Relaxed structures from a DFT study of interstitial Au in Y3Al5O12 (Ia-3d)

They can include metastable forms and reference structures, such as a clean host or a free molecule. Learned potentials proposed many of the starting structures, and made any amorphous part.

A periodic cell (Al20AuO48Y12, charge +3), relaxed in r2SCAN with forces of up to 0.44 eV/Å left:
81
Lattice="6.0052 6.0052 -6.0052 6.0052 6.0052 6.0052 6.0052 -6.0052 -6.0052" pbc="T T T"
O 11.468 0.235 -9.971
O 13.181 2.215 -8.891
Al 10.418 -0.833 -8.694
Au 11.358 1.517 -8.402
O 9.573 0.699 -8.085
O 9.669 -2.338 -7.425
O 8.477 3.386 -7.287
Al 11.284 4.01 -7.2
O 7.762 -0.346 -6.599
O 11.09 2.351 -6.575
O 10.29 5.413 -6.572
O 6.525 -4.197 -6.251
O 12.699 4.372 -6.289
Al 9.037 -1.424 -6.051
Y 14.975 4.508 -6.041
Y 8.927 1.505 -5.916
Al 8.898 4.475 -5.945
Al 12.097 6.105 -5.881
O 6.624 1.841 -5.667
O 10.298 -0.325 -5.45
O 7.761 5.682 -5.41
O 13.808 6.508 -5.343
O 8.484 -2.608 -4.869
O 14.333 2.531 -4.804
O 9.576 3.383 -4.752
Y 6.112 -2.705 -4.547
Al 6.033 3.038 -4.526
Y 12.038 2.998 -4.487
O 6.392 -0.482 -4.288
O 12.334 0.63 -4.279
O 11.688 5.425 -4.181
O 15.185 4.665 -3.779
O 8.643 1.196 -3.592
O 9.407 7.201 -3.647
O 4.797 2.516 -3.377
O 7.277 3.556 -3.398
O 13.298 8.407 -3.321
Y 4.468 0.242 -3.241
Al 14.892 2.977 -3.061
Al 7.498 -0.002 -3.004
Y 10.486 -0.017 -3.004
Al 9.054 2.97 -2.992
Y 7.589 5.87 -3.042
Al 10.54 6.015 -2.992
Y 13.53 6.025 -2.998
O 4.714 -2.014 -2.819
O 10.805 2.346 -2.645
O 13.175 3.555 -2.611
O 8.596 -1.267 -2.469
O 9.431 4.777 -2.387
O 2.628 1.276 -2.315
O 6.317 0.548 -1.796
O 11.661 6.686 -1.816
O 5.84 5.082 -1.658
Y 6.19 2.856 -1.474
Al 11.963 2.977 -1.48
Y 11.982 9.03 -1.499
O 9.555 8.646 -1.259
O 8.48 2.612 -1.208
O 10.213 0.359 -0.584
O 7.735 6.34 -0.605
O 11.393 4.278 -0.428
Y 9.075 4.516 -0.069
Al 12.016 6.075 -0.075
Al 8.939 7.509 -0.074
Al 11.965 0.003 -0.023
Y 2.976 1.519 0.024
Al 9.081 1.534 0.069
Al 6.122 5.699 0.111
O 11.426 10.244 0.349
O 5.329 1.769 0.367
O 6.745 4.049 0.457
O 10.231 6.443 0.51
O 9.648 2.691 1.289
Al 6.019 2.909 1.546
O 8.576 4.999 2.276
O 4.815 3.59 2.627
Al 8.895 3.339 2.878
Al 3.045 2.978 2.965
Al 7.46 6.128 3
O 6.374 5.456 4.203

A periodic cell (Al20AuO48Y12, charge +1), relaxed in r2SCAN with forces of up to 0.60 eV/Å left:
81
Lattice="6.0052 6.0052 -6.0052 6.0052 6.0052 6.0052 6.0052 -6.0052 -6.0052" pbc="T T T"
O 11.803 -0.112 -10.224
Au 10.563 1.058 -9.239
O 13.222 2.42 -8.691
O 8.988 1.534 -8.155
Al 12.014 3.007 -7.522
O 8.29 3.577 -7.182
O 7.787 -0.381 -6.62
O 11.432 1.76 -6.42
O 12.629 4.22 -6.382
O 6.536 -4.205 -6.257
Al 9.027 -1.469 -6.045
Y 9.007 1.53 -5.973
Y 14.982 4.506 -6.044
Al 9.059 4.567 -5.988
Al 12.027 6.008 -5.987
O 6.676 1.746 -5.666
O 10.25 -0.362 -5.431
O 7.875 5.72 -5.427
O 13.797 6.422 -5.427
O 8.432 -2.591 -4.809
O 14.386 2.589 -4.785
O 9.687 3.394 -4.817
Al 6.189 3.003 -4.597
Y 6.106 -2.782 -4.524
Y 12.009 2.993 -4.516
O 6.386 -0.557 -4.22
O 12.375 0.627 -4.245
O 11.677 5.419 -4.222
O 15.182 4.699 -3.678
O 8.658 1.225 -3.61
O 9.42 7.252 -3.616
O 4.911 2.853 -3.353
O 7.357 3.592 -3.431
O 13.16 8.485 -3.401
Al 4.813 4.716 -3.121
Al 9.015 -2.984 -3.01
Y 4.51 -0.03 -2.965
Al 7.533 0.023 -3.009
Y 10.514 0.004 -3.019
Al 9.084 3.012 -3.021
Al 14.838 2.976 -2.993
Y 7.602 6.018 -2.958
Al 10.545 6.025 -3.022
Y 13.529 6.063 -2.993
O 4.784 -2.29 -2.614
O 10.795 2.362 -2.633
O 13.148 3.554 -2.604
O 8.628 -1.201 -2.398
O 2.679 1.241 -2.403
O 9.436 4.802 -2.404
O 6.384 0.62 -1.812
O 11.647 6.636 -1.794
O 5.81 5.101 -1.724
Al 11.955 2.972 -1.464
Y 11.979 8.969 -1.545
Y 6.261 2.88 -1.41
O 3.588 3.433 -1.289
O 8.497 2.64 -1.216
O 9.578 8.643 -1.234
O 4.271 -0.326 -0.609
O 7.815 6.381 -0.619
O 10.252 0.352 -0.531
O 11.396 4.26 -0.385
Al 12.072 11.941 -0.063
Y 3.042 1.542 0.005
Al 9.06 1.522 0.043
Y 9.043 4.55 -0.005
Al 6.032 5.97 -0.013
Al 12.029 6.028 -0.034
Al 9.017 7.516 -0.004
O 11.445 10.116 0.253
O 5.39 1.813 0.372
O 6.686 4.208 0.419
O 10.262 6.44 0.64
O 9.563 2.749 1.23
Al 5.95 3.052 1.499
O 8.634 4.888 2.377
O 4.754 3.657 2.631
Al 7.5 6.074 2.981
Al 8.836 3.203 3.057
O 6.371 5.474 4.178

A periodic cell (Al20AuO48Y12, charge -1), relaxed in r2SCAN with forces of up to 0.33 eV/Å left:
81
Lattice="6.0052 6.0052 -6.0052 6.0052 6.0052 6.0052 6.0052 -6.0052 -6.0052" pbc="T T T"
Au 11.159 0.745 -10.241
O 13.301 2.405 -8.685
O 9.503 1.32 -8.619
Al 10.129 -0.375 -8.344
Al 12.049 2.975 -7.574
O 8.649 -0.434 -7.389
O 8.443 3.36 -7.272
O 6.708 -4.184 -6.48
O 12.676 4.213 -6.452
O 11.452 1.768 -6.432
Al 9.087 4.487 -6.077
Y 15.082 4.522 -6.106
Al 9.042 -1.437 -5.975
Y 9.017 1.452 -5.987
Al 6.019 0.06 -5.913
O 6.606 1.846 -5.672
O 7.875 5.639 -5.522
O 13.891 6.402 -5.534
O 10.393 -0.4 -5.379
O 7.84 -0.288 -5.264
O 8.516 -2.735 -4.851
O 14.449 2.637 -4.888
O 9.694 3.396 -4.851
Y 6.204 -2.766 -4.569
Y 12.069 3.022 -4.572
Al 6.02 3.09 -4.567
O 12.462 0.663 -4.283
O 11.703 5.426 -4.306
O 5.997 -0.629 -4.114
O 15.433 4.73 -3.724
O 8.735 1.326 -3.594
O 9.463 7.2 -3.627
O 7.27 3.677 -3.458
O 13.304 8.431 -3.458
Al 7.54 -0.004 -3.362
O 4.838 2.43 -3.43
Y 13.574 6.104 -3.234
Al 3.091 -2.965 -3.077
Y 10.537 0.016 -3.099
Al 9.088 3.051 -3.062
Y 7.556 6.011 -3.028
Al 10.617 6.009 -3.03
Y 4.487 0.034 -2.89
O 4.829 -2.388 -2.651
O 10.873 2.459 -2.686
O 13.292 3.61 -2.743
O 8.654 -1.207 -2.586
O 2.639 1.248 -2.446
O 9.461 4.816 -2.44
O 6.491 0.619 -1.909
O 11.822 6.593 -1.828
O 5.72 5.305 -1.727
Y 6.116 2.962 -1.562
Al 12.109 3.046 -1.586
Y 12.091 8.982 -1.582
O 8.452 2.716 -1.302
O 9.671 8.668 -1.301
O 3.733 3.341 -1.237
O 10.263 0.389 -0.806
O 7.829 6.397 -0.69
O 4.298 -0.365 -0.647
O 11.588 4.302 -0.463
Al 9.078 1.546 -0.162
Al 6.106 0.003 -0.123
Y 9.084 4.554 -0.058
Al 9.034 7.542 -0.107
Y 3.087 1.513 -0.04
Al 6.096 6.001 -0.006
O 11.467 10.244 0.213
O 5.507 1.781 0.306
O 6.746 4.222 0.347
O 10.236 6.428 0.461
O 9.657 2.708 1.065
Al 6.077 3.021 1.43
O 8.707 4.816 2.341
O 4.864 3.585 2.574
Al 3.077 3 2.937
Al 7.568 6.03 2.897
Al 9.037 8.996 2.923
O 6.449 5.38 4.073
Al 6.168 5.987 5.763

A periodic cell (Al20AuO48Y12, atomic moments summing to 0.8 μB), relaxed in r2SCAN with forces of up to 0.17 eV/Å left:
81
Lattice="6.0052 6.0052 -6.0052 6.0052 6.0052 6.0052 6.0052 -6.0052 -6.0052" pbc="T T T"
O 11.666 -0.089 -10.15
Au 10.516 1.636 -9.371
Al 10.518 -0.657 -8.795
O 13.285 2.441 -8.68
O 9.38 0.377 -7.872
Al 12.037 3.037 -7.542
O 8.48 3.384 -7.274
O 7.669 -0.466 -6.449
O 11.438 1.807 -6.396
O 12.65 4.225 -6.363
O 6.568 -4.176 -6.231
Al 9.069 -1.433 -6.058
Y 8.997 1.482 -5.967
Al 9.056 4.522 -6.033
Y 15.003 4.51 -6.018
Al 6.004 5.947 -5.988
Al 12.025 6.005 -5.993
O 6.646 1.821 -5.675
O 7.832 5.65 -5.458
O 13.792 6.398 -5.391
O 10.27 -0.357 -5.347
O 8.542 -2.593 -4.81
O 14.358 2.568 -4.792
O 9.645 3.384 -4.819
Y 6.302 -2.602 -4.536
Al 6.028 3.029 -4.539
Y 12.005 3.012 -4.514
O 6.381 -0.407 -4.209
O 12.367 0.658 -4.207
O 11.652 5.388 -4.224
O 15.261 4.63 -3.747
O 8.679 1.233 -3.624
O 9.404 7.235 -3.632
O 4.818 2.467 -3.369
O 7.264 3.582 -3.424
O 13.244 8.402 -3.321
Y 10.518 0.009 -3.001
Y 4.521 0.122 -3
Al 7.537 0.069 -2.977
Al 9.026 3.017 -3.044
Al 14.946 2.961 -3.029
Y 13.525 5.946 -2.974
Y 7.513 6.026 -3.002
Al 10.524 6.016 -3.034
O 4.969 -2.042 -2.645
O 10.79 2.396 -2.624
O 13.189 3.576 -2.588
O 8.642 -1.19 -2.423
O 9.382 4.81 -2.438
O 2.621 1.282 -2.325
O 6.41 0.636 -1.758
O 11.643 6.627 -1.81
O 5.825 5.194 -1.666
Y 6.131 2.948 -1.464
Al 11.964 2.988 -1.453
Y 11.984 8.975 -1.51
O 8.415 2.639 -1.287
O 3.66 3.478 -1.299
O 9.604 8.645 -1.234
O 4.247 -0.319 -0.595
O 7.793 6.412 -0.625
O 10.223 0.402 -0.549
O 11.342 4.261 -0.382
Y 9.019 4.584 -0.111
Y 3.028 1.52 0.009
Al 8.97 1.537 -0.022
Al 6.038 6.002 0.033
Al 11.985 6.078 -0.015
Al 8.998 7.529 -0.021
O 11.375 10.132 0.245
O 5.412 1.807 0.39
O 6.683 4.217 0.452
O 10.237 6.438 0.584
O 9.305 2.843 1.111
Al 6.029 3.006 1.523
O 8.625 4.986 2.391
O 4.823 3.616 2.655
Al 8.832 3.317 2.925
Al 3.061 3.011 3.001
Al 7.478 6.125 3.034
O 6.377 5.456 4.225

A periodic cell (Al20AuO48Y12, charge +2, atomic moments summing to 0.9 μB), relaxed in r2SCAN with forces of up to 0.39 eV/Å left:
81
Lattice="6.0052 6.0052 -6.0052 6.0052 6.0052 6.0052 6.0052 -6.0052 -6.0052" pbc="T T T"
O 11.588 0.573 -10.252
O 13.482 2.155 -9.095
Al 9.02 -2.982 -9.003
Al 10.512 -0.01 -9.003
O 9.407 1.236 -8.395
Au 12.353 1.969 -7.534
O 8.363 3.367 -7.24
Al 11.061 3.955 -7.02
O 7.793 -0.375 -6.621
O 6.577 -4.202 -6.376
O 12.614 4.342 -6.314
O 10.918 2.337 -6.175
Al 9.048 -1.485 -6.077
Y 15.011 4.515 -6.053
Al 8.753 4.482 -5.951
Y 8.855 1.508 -5.909
O 6.559 1.786 -5.644
O 10.246 -0.327 -5.458
O 7.692 5.716 -5.447
O 13.857 6.421 -5.366
O 8.49 -2.619 -4.874
O 14.408 2.642 -4.81
O 9.369 3.462 -4.707
Y 6.006 -2.991 -4.532
Al 5.955 3.013 -4.532
Y 12.132 3.014 -4.413
O 6.367 -0.607 -4.254
O 12.373 0.585 -4.288
O 11.714 5.374 -4.194
O 9.524 7.137 -3.75
O 8.604 1.186 -3.575
O 15.387 4.779 -3.6
O 4.76 2.381 -3.41
O 7.15 3.586 -3.369
O 13.226 8.362 -3.377
Y 4.462 0.109 -3.183
Y 7.569 5.857 -3.199
Al 7.478 -0.057 -2.993
Y 10.486 0.005 -3.018
Al 8.986 2.981 -2.981
Al 10.551 5.949 -2.998
Y 13.55 6.005 -2.961
O 4.742 -2.3 -2.694
O 10.807 2.406 -2.67
O 13.261 3.604 -2.574
O 8.63 -1.276 -2.437
O 2.62 1.212 -2.41
O 9.377 4.782 -2.351
O 6.303 0.544 -1.789
O 5.661 5.388 -1.766
O 11.654 6.601 -1.787
Y 6.003 2.944 -1.54
Al 11.996 3.007 -1.498
Y 11.98 8.988 -1.528
O 9.588 8.609 -1.28
O 8.398 2.614 -1.23
O 3.667 3.364 -1.248
O 10.201 0.369 -0.667
O 4.16 -0.592 -0.592
O 7.734 6.403 -0.586
O 11.386 4.224 -0.384
Al 11.939 0.035 -0.039
Y 2.996 1.519 -0.025
Al 9.044 1.515 -0.012
Y 9.04 4.476 -0.033
Al 12.009 5.988 -0.036
Al 9.02 7.524 -0.022
Al 6.134 0.104 0.103
Al 6.02 5.741 0.079
O 5.393 1.748 0.339
O 11.38 10.22 0.322
O 6.659 4.102 0.359
O 10.202 6.371 0.561
O 9.629 2.653 1.197
Al 6.017 2.924 1.493
O 8.616 4.795 2.357
O 4.83 3.616 2.586
Al 3.116 2.969 2.888
Al 8.961 2.984 2.956
Al 7.488 6 2.986
O 6.349 5.413 4.188

A periodic cell (Al20AuO48Y12, charge +4, atomic moments summing to 0.9 μB), relaxed in r2SCAN with forces of up to 0.30 eV/Å left:
81
Lattice="6.0052 6.0052 -6.0052 6.0052 6.0052 6.0052 6.0052 -6.0052 -6.0052" pbc="T T T"
O 11.544 0.627 -10.173
Al 10.874 -0.935 -9.652
O 13.21 2.157 -8.799
Au 11.319 1.503 -8.369
O 9.338 1.341 -8.329
O 8.355 3.422 -7.215
Al 11.229 3.933 -7.105
O 7.812 -0.372 -6.616
O 10.267 5.376 -6.614
O 11.119 2.228 -6.509
O 6.606 -4.17 -6.343
O 12.669 4.34 -6.283
Al 9.074 -1.474 -6.072
Y 14.894 4.487 -6.079
Y 8.915 1.506 -5.938
Al 8.862 4.489 -5.921
Al 12.126 6.098 -5.872
O 6.614 1.8 -5.688
O 10.309 -0.307 -5.529
O 7.761 5.718 -5.385
O 13.847 6.456 -5.365
O 5.415 4.341 -5.288
O 8.475 -2.602 -4.815
O 14.357 2.571 -4.8
O 9.577 3.389 -4.752
Y 6.154 -2.793 -4.575
Al 6.113 2.897 -4.479
Y 12.085 2.985 -4.44
O 6.369 -0.531 -4.267
O 12.357 0.588 -4.229
O 11.719 5.402 -4.182
O 15.234 4.691 -3.692
O 8.624 1.19 -3.599
O 9.471 7.22 -3.627
O 4.807 2.481 -3.378
O 7.272 3.573 -3.356
O 13.204 8.409 -3.353
Y 4.45 0.157 -3.205
Al 7.486 -0.017 -2.997
Y 10.474 -0.01 -2.991
Al 9.063 2.969 -2.974
Al 14.938 2.966 -2.983
Y 7.704 5.938 -3.041
Al 10.596 6.006 -2.987
Y 13.592 6.008 -2.969
O 4.753 -2.263 -2.754
O 10.817 2.35 -2.637
O 13.214 3.58 -2.608
O 8.588 -1.265 -2.425
O 2.63 1.205 -2.363
O 9.459 4.785 -2.376
O 5.651 5.262 -2.002
O 6.309 0.558 -1.79
O 11.692 6.664 -1.795
Y 6.094 2.858 -1.479
Al 11.987 3.012 -1.499
Y 11.997 9.007 -1.525
O 8.457 2.6 -1.219
O 3.646 3.353 -1.242
O 9.606 8.65 -1.232
O 10.247 0.32 -0.59
O 7.694 6.347 -0.615
O 11.406 4.263 -0.409
Al 12.04 0.096 -0.09
Al 12.015 6.023 -0.075
Al 8.943 7.502 -0.055
Y 3.039 1.53 0.005
Al 9.09 1.512 0.032
Y 9.061 4.482 -0.033
Al 6.1 5.788 0.137
O 6.637 4.101 0.346
O 5.365 1.744 0.38
O 10.207 6.411 0.537
O 9.643 2.68 1.227
Al 5.982 2.953 1.511
O 8.607 4.845 2.343
O 4.805 3.643 2.619
Al 8.892 3.097 2.928
Al 3.067 2.992 2.975
Al 7.486 6.014 3.022
O 6.364 5.39 4.24

A periodic cell (Al20AuO48Y12, charge +5), relaxed in r2SCAN with forces of up to 0.21 eV/Å left:
81
Lattice="6.0052 6.0052 -6.0052 6.0052 6.0052 6.0052 6.0052 -6.0052 -6.0052" pbc="T T T"
O 11.497 0.7 -10.2
Al 10.861 -0.89 -9.701
O 13.186 2.127 -8.787
Au 11.288 1.505 -8.371
O 9.319 1.317 -8.319
O 8.345 3.395 -7.224
Al 11.212 3.895 -7.056
O 7.806 -0.384 -6.591
O 11.125 2.167 -6.494
O 6.616 -4.168 -6.37
O 12.662 4.325 -6.281
Al 9.088 -1.474 -6.061
Y 14.888 4.485 -6.089
Y 8.891 1.501 -5.915
Al 8.837 4.488 -5.948
Al 12.14 6.089 -5.872
O 6.601 1.799 -5.665
O 10.309 -0.301 -5.497
O 7.76 5.731 -5.392
O 13.853 6.449 -5.373
O 5.423 4.369 -5.29
O 8.48 -2.614 -4.812
O 14.372 2.572 -4.798
O 9.56 3.402 -4.767
Y 6.185 -2.813 -4.603
Al 6.114 2.923 -4.476
Y 12.116 2.971 -4.435
O 6.347 -0.568 -4.24
O 12.387 0.584 -4.204
O 11.713 5.396 -4.192
O 15.238 4.697 -3.7
O 8.601 1.206 -3.591
O 9.471 7.226 -3.622
O 4.817 2.49 -3.375
O 13.186 8.398 -3.368
O 7.234 3.637 -3.326
Y 4.468 0.208 -3.21
Al 7.484 -0.026 -2.993
Y 10.481 0.001 -2.993
Al 9.066 2.983 -2.973
Al 14.953 2.983 -2.982
Y 7.718 5.946 -3.045
Al 10.603 6.009 -2.989
Y 13.589 5.991 -2.97
O 4.807 -2.535 -2.703
O 10.818 2.359 -2.657
O 13.225 3.591 -2.607
O 8.594 -1.267 -2.431
O 2.64 1.222 -2.357
O 9.465 4.79 -2.379
O 5.58 5.524 -2.02
O 6.313 0.56 -1.784
O 11.701 6.655 -1.792
Y 6.115 2.822 -1.477
Al 11.984 3.017 -1.513
Y 11.993 8.988 -1.527
O 8.459 2.606 -1.224
O 3.684 3.379 -1.245
O 9.608 8.645 -1.237
O 4.245 -0.661 -0.677
O 10.253 0.324 -0.601
O 7.693 6.343 -0.605
O 11.403 4.256 -0.411
Al 12.051 0.099 -0.13
Al 12.008 6.017 -0.069
Al 8.945 7.499 -0.056
Y 3.046 1.54 -0.007
Al 9.091 1.514 0.026
Y 9.063 4.482 -0.03
Al 6.105 5.816 0.179
O 6.615 4.112 0.325
O 5.362 1.729 0.379
O 10.209 6.408 0.538
O 9.619 2.684 1.23
Al 5.971 2.956 1.501
O 8.674 4.835 2.396
O 4.809 3.651 2.618
Al 8.853 3.064 2.92
Al 3.094 3.004 2.973
Al 7.514 6.003 3.041
O 6.375 5.372 4.234

A periodic cell (Al20AuO48Y12, charge +4, atomic moments summing to 0.9 μB), relaxed in r2SCAN with forces of up to 0.21 eV/Å left:
81
Lattice="6.0052 6.0052 -6.0052 6.0052 6.0052 6.0052 6.0052 -6.0052 -6.0052" pbc="T T T"
Al 11.89 0.077 -11.85
O 11.599 0.654 -10.144
Al 9.131 2.883 -9.096
Al 10.495 0.037 -8.938
O 13.225 2.384 -8.616
O 9.354 1.242 -8.313
Al 12.043 2.961 -7.462
O 8.261 3.683 -7.435
O 7.787 -0.389 -6.631
O 6.532 -4.241 -6.401
O 12.592 4.253 -6.37
O 11.454 1.792 -6.228
Al 6.017 -0.026 -5.996
Y 8.989 1.463 -5.992
Y 14.923 4.52 -6.01
Al 8.909 4.619 -6.029
Al 9.008 -1.463 -5.936
O 6.678 1.814 -5.673
O 7.704 5.701 -5.398
O 13.737 6.385 -5.366
O 10.226 -0.315 -5.327
O 9.428 3.394 -4.893
O 8.366 -2.614 -4.776
O 14.391 2.502 -4.743
Y 11.604 3.347 -4.584
Y 6.024 -2.975 -4.484
Al 6.105 3.004 -4.5
O 6.356 -0.606 -4.218
O 11.599 5.491 -4.212
O 8.57 1.222 -3.624
O 15.347 4.839 -3.568
O 9.347 7.246 -3.594
Al 13.575 1.678 -3.43
O 4.898 2.455 -3.361
O 13.224 8.378 -3.362
O 7.234 3.663 -3.346
Al 8.96 -2.99 -3.007
Y 4.534 0.022 -2.988
Al 7.468 -0.005 -2.995
Y 10.391 0.006 -2.986
Al 8.916 2.99 -2.99
Y 7.488 6.023 -2.987
Al 10.46 6.046 -2.989
Y 13.483 6.097 -3.019
Al 3.349 3.195 -2.861
O 13.117 3.294 -2.752
O 10.697 2.368 -2.698
O 4.798 -2.469 -2.575
O 8.602 -1.208 -2.383
O 9.392 4.771 -2.441
O 2.837 1.384 -2.337
O 6.365 0.628 -1.782
O 5.621 5.419 -1.753
O 11.618 6.593 -1.78
Al 11.868 2.952 -1.494
Y 11.783 8.832 -1.48
Y 6.078 3.02 -1.449
O 8.378 2.633 -1.211
O 9.551 8.655 -1.2
O 3.689 3.478 -1.135
O 4.194 -0.35 -0.579
O 7.786 6.343 -0.582
O 10.129 0.36 -0.535
O 11.395 4.218 -0.395
Y 9.064 4.496 -0.082
Al 5.982 0.072 -0.027
Al 8.931 1.498 0.012
Y 3.014 1.553 0.038
Al 6.008 5.961 -0.018
Al 9.016 7.463 -0.039
O 5.375 1.808 0.368
O 6.61 4.23 0.419
O 11.324 10.215 0.461
O 10.269 6.416 0.578
O 9.66 2.563 1.194
Al 5.978 2.997 1.514
O 6.512 6.431 2.034
O 8.918 4.689 2.174
O 4.752 3.595 2.635
Au 7.426 5.059 3.319
O 5.956 5.277 4.499

A periodic cell (Al20AuO48Y12, charge +3), relaxed in r2SCAN with forces of up to 0.42 eV/Å left:
81
Lattice="6.0052 6.0052 -6.0052 6.0052 6.0052 6.0052 6.0052 -6.0052 -6.0052" pbc="T T T"
O 11.716 0.662 -10.308
Al 10.556 0.069 -9.086
Al 9.005 2.977 -8.985
O 13.301 2.376 -8.571
O 9.39 1.216 -8.427
Al 11.996 2.948 -7.514
O 8.471 3.369 -7.196
O 7.778 -0.423 -6.545
O 11.356 1.795 -6.356
O 12.597 4.13 -6.367
O 7.001 -4.252 -6.259
Al 9.054 -1.492 -5.967
Al 6.036 0.073 -5.97
Al 11.996 0.067 -5.998
Y 9.016 1.484 -6
Al 9.136 4.453 -5.983
Y 15.043 4.491 -5.972
Al 11.973 5.828 -5.916
Al 6.364 5.938 -5.917
O 6.61 1.828 -5.636
O 10.232 -0.342 -5.379
O 8.007 5.596 -5.304
O 13.661 6.151 -5.222
O 14.481 2.62 -4.816
O 8.536 -2.631 -4.73
O 9.647 3.32 -4.719
Al 5.942 3.049 -4.557
Y 12.052 2.973 -4.493
Y 6.325 -2.937 -4.421
O 6.414 -0.556 -4.176
O 12.415 0.613 -4.226
O 11.549 5.295 -4.183
O 15.542 4.773 -3.653
O 8.681 1.285 -3.558
O 7.09 3.771 -3.469
O 9.467 7.22 -3.543
O 4.83 2.332 -3.387
O 13.243 8.415 -3.346
Y 10.547 -0.069 -3.067
Al 3.097 2.998 -3.081
Al 8.732 3.117 -3.104
Y 4.514 -0.03 -3.004
Al 7.597 -0.003 -2.982
Y 13.546 6.002 -2.995
Al 10.529 5.941 -2.925
Y 7.558 6.07 -2.949
Al 9.112 8.991 -2.938
O 4.827 -2.48 -2.752
O 13.413 3.713 -2.766
O 8.683 -1.267 -2.423
O 2.666 1.244 -2.408
O 11.268 2.172 -2.386
O 9.364 4.733 -2.357
O 5.641 5.505 -1.797
O 11.685 6.552 -1.747
O 6.676 0.603 -1.595
Y 5.852 3.237 -1.556
Al 12.626 2.947 -1.481
Y 12.053 9.018 -1.515
O 8.06 2.834 -1.343
O 3.588 3.372 -1.197
O 9.719 8.636 -1.184
O 9.6 0.554 -0.917
O 4.306 -0.415 -0.663
Au 10.434 2.297 -0.55
O 7.789 6.428 -0.601
Al 8.03 1.364 -0.378
O 11.579 4.007 -0.395
Al 9.073 7.494 -0.011
Y 3.223 1.474 0.107
Y 8.784 4.557 0.07
O 5.568 1.794 0.335
O 11.431 10.323 0.313
O 6.548 4.29 0.396
O 10.242 6.28 0.583
O 9.191 2.47 1.015
Al 6.045 3.025 1.518
O 8.651 4.781 2.431
O 4.854 3.624 2.656
Al 7.529 6.04 3.023
O 6.391 5.493 4.286

A periodic cell (Al20AuO48Y12, charge +1), relaxed in r2SCAN with forces of up to 0.40 eV/Å left:
81
Lattice="6.0052 6.0052 -6.0052 6.0052 6.0052 6.0052 6.0052 -6.0052 -6.0052" pbc="T T T"
Al 11.983 0.018 -11.971
O 11.631 0.614 -10.184
Al 9.022 2.994 -8.982
Al 8.957 -2.909 -8.894
Al 10.52 0.062 -8.931
O 13.253 2.387 -8.584
O 9.353 1.241 -8.333
Al 12 2.98 -7.471
O 8.397 3.406 -7.235
O 7.742 -0.355 -6.61
O 12.558 4.246 -6.4
O 6.593 -4.234 -6.326
O 11.329 1.779 -6.322
Al 8.917 -1.512 -5.985
Y 8.945 1.53 -5.992
Al 9.011 4.519 -6.024
Y 15.009 4.471 -5.984
Al 6.098 -0.118 -5.873
Al 11.744 -0.064 -5.914
O 6.547 1.789 -5.688
O 10.076 -0.371 -5.356
O 7.789 5.632 -5.411
O 13.799 6.355 -5.407
O 8.358 -2.644 -4.774
O 9.573 3.35 -4.832
Al 5.949 2.983 -4.507
O 14.14 3.061 -4.52
Y 6.007 -3.049 -4.433
Y 11.867 3.16 -4.421
O 11.694 5.441 -4.271
O 12.253 0.525 -4.17
O 6.424 -0.659 -4.147
O 8.602 1.216 -3.587
O 9.385 7.235 -3.647
O 15.394 4.861 -3.483
O 4.721 2.422 -3.364
O 7.181 3.565 -3.374
O 13.213 8.399 -3.367
Al 10.474 5.944 -3.175
Y 7.518 5.913 -3.112
Al 9.021 -2.962 -3.034
Y 4.488 0.038 -2.996
Al 8.973 2.963 -3.005
Y 13.52 6.009 -2.992
Al 7.505 -0.005 -2.946
Y 10.459 0.02 -2.921
O 4.78 -2.413 -2.61
O 10.771 2.345 -2.592
O 9.456 4.67 -2.627
O 13.133 3.731 -2.454
O 8.63 -1.217 -2.359
O 2.582 1.262 -2.401
O 6.356 0.651 -1.792
O 11.396 6.577 -1.766
O 5.68 5.475 -1.72
Y 5.995 3.023 -1.508
Y 12.117 9.211 -1.536
Al 11.947 2.977 -1.43
O 9.851 8.774 -1.316
O 8.396 2.647 -1.18
O 3.601 3.395 -1.166
O 8.43 6.197 -1.117
Al 9.966 7.127 -0.823
O 4.203 -0.332 -0.602
O 10.214 0.365 -0.579
O 11.373 4.171 -0.272
Al 6.022 0.026 -0.038
Y 2.979 1.51 -0.006
Al 8.998 1.484 0.02
Y 9.02 4.437 0.106
Au 7.945 7.485 0.344
O 5.42 1.815 0.355
O 6.606 4.285 0.366
O 11.406 10.255 0.408
O 10.383 6.296 0.665
O 9.599 2.583 1.265
Al 6.013 3.023 1.487
O 8.621 4.803 2.413
O 4.811 3.686 2.573
Al 7.481 6.028 3.014
O 6.373 5.44 4.254
